Computed values

| compound | space group | system | theory | remark | result | expt. |
|---|---|---|---|---|---|---|
| monoclinic ZrO2 | P21/c | - | AM05 | doubtful | directionally averaged hole effective mass (harmonic mean) 2.696 m₀ | - |
| Zr3Si3N8 | P-6, #174 | - | HSE06 | - | computed Eg 3.24 eV | - |
| Ge11Si | Cm, #8 | - | PET-OMat-S (machine-learned potential) | - | Voigt–Reuss–Hill shear modulus 43.82 GPa; modulus of elasticity (Hill average) 104.9 GPa | - |
| TaNb2CN2 | Immm, #71 | +1.5% [010] uniaxial strain | PBEsol | - | mean atomic volume 10.8 A^3/atom | - |
| cesium strontium chloride | P1, #1 | - | HSE06@PBE | - | computed Eg^dir 6.456 eV | - |
| Ga3AlN4 | P3m1 | - | rev-vdW-DF2 | - | computed Eg^dir 2.098 eV | Ga3AlN4 (alloy, P63mc): band gap 3.95 eV (film, 106 nm, 300 K, spectroscopic ellipsometry) |
| SnOS | P213, #198 | - | PET-OMAD-S (machine-learned potential) | - | K0 106 GPa | - |
| BiInSb2Te6 | - | sheet, +1.2% biaxial strain in its plane | PBEsol | doubtful | electron affinity χ 4.66 eV | - |
| cubic perovskite lead titanate | - | Pmmm initial structure | r2SCAN | - | total-energy difference E − E_I4/m 24.57 meV per atom | - |
| VCo2Au | P63mc, #186 | - | PBE | - | E_form 0.34 eV per atom | - |
| barium stannate | Pm-3m, #221 | under an applied pressure of 8 GPa | AM05 | - | mean atomic volume 13.7 A^3/atom | BaSnO3 (Pm-3m) at ambient pressure: volume 13.87 Å³/atom (diffraction) |
| Hg3Cd3SeTe5 | P3m1 | - | PET-OMat-S (machine-learned potential) | without LO-TO splitting | highest phonon wavenumber at q = 0 (without LO–TO splitting) 153 cm-1 | - |
| NaVO2F2 | P21/m, #11 | - | PBE+U | - | largest on-site spin moment 0.000 μB | - |
| ordered Ga0.25Al0.75Sb | Cc, #9 | - | LDA | - | directionally averaged hole effective mass (harmonic mean) 0.123 m₀ | - |
| TiCd | P4/nmm, #129 | - | PBEsol | - | E_form -0.09 eV per atom | - |
| Nb2MoReSeS7 | - | free-standing 2D crystal, biaxial strain ε∥ = +1.5% | r2SCAN | - | average DOS within approximately ±0.2 eV of the Fermi level 0.226 states/eV per atom; energy relative to the unstrained structure 6.633 meV per atom; avg. in-plane σ2D (tension > 0) 2.277 N/m | - |
| GaTaC2 | P63mc, #186 | - | PBEsol | doubtful | directionally averaged hole effective mass (harmonic mean) 4.044 m₀ | - |
| copper | - | -0.8% [110] uniaxial strain | PBEsol | - | mean atomic volume 11.3 A^3/atom | unstrained Cu (Fm-3m): volume 11.81 Å³/atom (diffraction) |
| cesium fluoride | Fm-3m, #225 | with the lattice vectors of TlF | r2SCAN | - | directionally averaged hole effective mass (harmonic mean) 1.272 m₀ | - |
| BiSbSe2Te | R3m, #160 | ε_biax = -1.5% in the (0001) plane | revPBE+D3 | - | energy relative to the unstrained structure 3.418 meV per atom; mean in-plane stress σ∥ (positive = tensile) -1.214 GPa | - |
| Co4Rh3Al7 | P3m1, #156 | - | SevenNet-l3i5 (machine-learned potential) | - | E_form -0.20 eV per atom | - |
| CuGaAsCl | I212121, #24 | - | PBE | - | cell length a 5.816 angstrom; b-axis length 5.997 angstrom; cell length c 10.73 angstrom; volumetric mass density 4.325 g/cm3; mean distance to the closest neighbouring atom 2.425 angstrom | - |
| Cd2V2O7 | C2/m | - | PBE | - | cell length a 7.154 angstrom; b-axis length 9.174 angstrom; cell length c 5.053 angstrom; volumetric mass density 4.524 g/cm3; mean distance to the closest neighbouring atom 1.816 angstrom; lattice angle β of the conventional cell 103.8 degrees | a = 7.079, c = 4.976 Å (powder X-ray diffraction, on the paper's own axes) |
| ZrCo6Ge6 | P6/mmm, #191 | - | PW91 | - | average DOS within approximately ±0.4 eV of the Fermi level 0.711 states/eV per atom | - |
| Na2Hf3Cl8 | R3m, #160 | - | r2SCAN | - | cell length a 7.052 angstrom; cell length c 20.72 angstrom; volumetric mass density 4.829 g/cm3; mean distance to the closest neighbouring atom 2.606 angstrom; shortest Cl–neighbor distance in the first coordination shell 2.527 angstrom; maximum distance from Cl to its first-shell neighbors 2.817 angstrom | - |
| TiPt3Si4 | Pm, #6 | under an applied pressure of 6 GPa | LAK | - | mean atomic volume 15.0 A^3/atom | - |
| Hf3SiO8 | Immm | -1.5% biaxial strain in the (100) plane | r2SCAN | - | average electron effective mass 0.98 m₀ | - |
| MgZnSiSe4 | C2/m, #12 | - | PBE | - | mean atomic volume 24.4 A^3/atom | - |
| HfZr2VN4 | Pmm2, #25 | -2.4% [010] uniaxial strain | PBE | - | magnetic moment per atom 0.17 μB per atom | - |
| manganese titanate | R3c, #161 | ε_biax = -3% in the (0001) plane | MACE-MPA-0 (machine-learned potential) | - | mean atomic volume 11.1 A^3/atom | unstrained MnTiO3 (R-3): volume 10.89 Å³/atom (diffraction) |
| C15 ScAl2 | Fd-3m, #227 | - | PBEsol | - | average DOS within approximately ±0.2 eV of the Fermi level 0.606 states/eV per atom; directionally averaged bare plasma frequency 3.977 eV; ρ0λ averaged over transport directions 13.88 10⁻¹⁶ Ω m² | - |
| ordered Zr0.375Hf0.125Ti0.5Si | Pmm2, #25 | - | PBE | - | volumetric mass density 5.466 g/cm3; mean distance to the closest neighbouring atom 2.661 angstrom; cell length a 3.774 angstrom; b-axis length 7.573 angstrom; cell length c 9.231 angstrom; average nearest-neighbor distance at the 12-coordinate Hf site 2.936 angstrom | - |